- monoclinic Mo1 P2 [C2/m]: MACE-MPA-0 (machine-learned potential) bulk modulus 167 GPa; vs observed: Mo1 P2 (Cmc21): bulk modulus 238 GPa (equation-of-state fit to compression data)
- orthorhombic Cu2 Ir1 [Cmcm]: MACE-MPA-0 (machine-learned potential) bulk modulus 188 GPa